Calculated properties

## hexagonal BN
HSE06 hybrid DFT results
calculated minimum direct band gap: 5.966 eV
experimental value: BN (hexagonal (layered), P63/mmc): smallest direct gap 6.42 eV (film, 300 K, photocurrent excitation spectroscopy)

## BeCd2Te5Zn2 (#44)
PBEsol+U results
calculated minimum direct band gap: 1.173 eV